Simulation summary

CaAlSiN3 [Cc] by revPBE+D3 -> atomic volume 11.6 Å3/atom
monoclinic B2S3 by r2SCAN0 -> atomic volume 21.2 Å3/atom; vs lab value: volume 20.04 Å³/atom (diffraction)